First-principles data

Crystal & Symmetry & System & Theory & Remark & Result & lab value \\
\hline
silicon & - & neutral Si interstitial ($\mathrm{Si_{i}}$), 32-atom simulation cell & GGA-PBEsol & - & calculated widest gap in the density of states around E$_F$ 0.429 eV; calculated gap between the highest occupied and lowest unoccupied levels 0.000 eV & undoped Si (Fd-3m): band gap = 1.09 eV (pure) \\
GeO$_4$Si & C222$_1$ & Fe atom occupying a Si lattice site ($\mathrm{Fe_{Si}}$), 1 out of 4 & HSE & doubtful & calculated widest gap in the density of states around E$_F$ 2.475 eV & - \\
C$_6$Si$_5$Sn & P3m1 & neutral Si antisite on the C site ($\mathrm{Si_{C}}$) (site 5 of 6), 36-atom simulation cell & GGA-PBEsol & - & calculated widest gap in the density of states around E$_F$ 0.866 eV; calculated gap between the highest occupied and lowest unoccupied levels 0.866 eV & - \\
PtS$_4$Se$_2$Sn$_2$ & - & Sb atom occupying a Se lattice site ($\mathrm{Sb_{Se}}$) in a sheet, 1 out of 6 & HSE & - & calculated widest gap in the density of states around E$_F$ 1.195 eV; calculated gap between the highest occupied and lowest unoccupied levels 0.335 eV; maximum site-projected spin moment 0.229 μ_B & - \\
AuIrSn$_2$Zr$_2$ & R3m & - & HSE & - & calculated widest gap in the density of states around E$_F$ 1.567 eV; calculated gap between the highest occupied and lowest unoccupied levels 1.567 eV & - \\
monoclinic hafnium oxide & - & - & r²SCAN & - & calculated widest gap in the density of states around E$_F$ 4.540 eV; calculated gap between the highest occupied and lowest unoccupied levels 4.540 eV & band gap = 5.8 eV (monoclinic) \\
rutile GeO2 & P42/mnm & P substituting for O, under -2% of biaxial strain in the (001) plane, 1 in 16 & GGA-PBE & - & calculated widest gap in the density of states around E$_F$ 0.409 eV; calculated gap between the highest occupied and lowest unoccupied levels 0.409 eV & undoped GeO2 (rutile, P42/mnm): band gap = 4.68 eV (10 K, optical absorption) \\
BGaP$_2$ & R3m & Si atom occupying a Ga lattice site ($\mathrm{Si_{Ga}}$), 1 out of 7 & r2SCAN+D3(BJ) & - & calculated widest gap in the density of states around E$_F$ 0.668 eV; calculated gap between the highest occupied and lowest unoccupied levels 0.000 eV & - \\
CdMg$_3$O$_6$Zn$_2$ & P3m1 & N atom occupying an O lattice site ($\mathrm{N_{O}}$) (next to 3 Cd and 1 Mg), with 4.17% nitrogen & HSE & - & calculated widest gap in the density of states around E$_F$ 0.846 eV; calculated gap between the highest occupied and lowest unoccupied levels 0.000 eV; net spin magnetisation per cell 1 μ_B; maximum site-projected spin moment 0.541 μ_B & - \\
CsO3Cl & P21/m & - & mBJ & - & calculated widest gap in the density of states around E$_F$ 7.410 eV; calculated gap between the highest occupied and lowest unoccupied levels 7.410 eV & - \\
ScInN2 & Pmm2 & neutral In-on-Sc antisite (site 3 of 3), 24-atom cell & HSE & - & calculated widest gap in the density of states around E$_F$ 2.450 eV; calculated gap between the highest occupied and lowest unoccupied levels 2.450 eV & - \\
AlAs$_2$GaIn$_2$P$_2$ & Fmm2 & - & r2SCAN+rVV10 & - & calculated widest gap in the density of states around E$_F$ 1.161 eV; calculated gap between the highest occupied and lowest unoccupied levels 1.161 eV & - \\
HfO$_{10}$Zr$_4$ & I4/m & Nb atom occupying a Hf lattice site ($\mathrm{Nb_{Hf}}$), 1 out of 4 & r²SCAN & - & calculated widest gap in the density of states around E$_F$ 2.495 eV; calculated gap between the highest occupied and lowest unoccupied levels 0.411 eV & - \\
BrCl$_3$Li$_4$ & R$\bar{3}$m & neutral Cl antisite on the Br site ($\mathrm{Cl_{Br}}$), 32-atom simulation cell & GGA-PBE & - & calculated widest gap in the density of states around E$_F$ 5.240 eV; calculated gap between the highest occupied and lowest unoccupied levels 5.240 eV & - \\
Rb3InS3 & C2/m & neutral In vacancy, 28-atom cell & HSE06@PBE & - & calculated widest gap in the density of states around E$_F$ 2.169 eV; calculated gap between the highest occupied and lowest unoccupied levels 1.012 eV; net spin magnetisation per cell 0.996 μ_B; maximum site-projected spin moment 0.209 μ_B & - \\
Pb2SnTiO6 & P4mm & - & DFT-LDA & - & calculated widest gap in the density of states around E$_F$ 2.110 eV; calculated gap between the highest occupied and lowest unoccupied levels 2.110 eV & - \\
AlAsInP & R3m & neutral As monovacancy ($\mathrm{V_{As}}$), 28-atom simulation cell & GGA-PBE & - & calculated widest gap in the density of states around E$_F$ 1.019 eV; calculated gap between the highest occupied and lowest unoccupied levels 0.000 eV & - \\
InN$_3$ScY & P3m1 & - & r2SCANh & - & calculated widest gap in the density of states around E$_F$ 2.254 eV; calculated gap between the highest occupied and lowest unoccupied levels 2.254 eV & - \\
Na$_2$S$_3$Zn$_2$ & P2$_1$/c & Pb atom occupying a Na lattice site ($\mathrm{Pb_{Na}}$), 1 out of 8 & PBE0@PBE & - & calculated widest gap in the density of states around E$_F$ 2.207 eV; calculated gap between the highest occupied and lowest unoccupied levels 1.749 eV; net spin magnetisation per cell 1 μ_B; maximum site-projected spin moment 0.178 μ_B & undoped Na2S3Zn2 (C2/c): band gap = 3.6 eV (powder, diffuse reflectance) \\
Ge3Si3N8 & Pm & - & r²SCAN & - & calculated widest gap in the density of states around E$_F$ 3.869 eV; calculated gap between the highest occupied and lowest unoccupied levels 3.869 eV & - \\
SSe$_3$SnZr & P3m1 & Br atom occupying a S lattice site ($\mathrm{Br_{S}}$), 1 out of 4 & DFT-LDA & - & calculated widest gap in the density of states around E$_F$ 0.212 eV; calculated gap between the highest occupied and lowest unoccupied levels 0.000 eV & - \\
MgO$_2$Zn & P3m1 & La atom occupying a Mg lattice site ($\mathrm{La_{Mg}}$) (site 2 of 2), with 25% lanthanum & HSE & doubtful & calculated widest gap in the density of states around E$_F$ 1.551 eV; net spin magnetisation per cell 0.932 μ_B; maximum site-projected spin moment 0.437 μ_B & MgO2Zn (alloy, P63mc): band gap = 4.5 eV (film) \\
GeSi3O8 & C2 & Ga substituting for Si (site 1 of 2), 1 in 6 & GGA-PBEsol & - & calculated widest gap in the density of states around E$_F$ 4.432 eV; calculated gap between the highest occupied and lowest unoccupied levels 0.000 eV & - \\
GeHg$_4$Se$_8$Ti & C2 & neutral Se monovacancy ($\mathrm{V_{Se}}$) (site 3 of 4), 28-atom simulation cell & HSE03 & - & calculated widest gap in the density of states around E$_F$ 1.552 eV; calculated gap between the highest occupied and lowest unoccupied levels 1.552 eV & - \\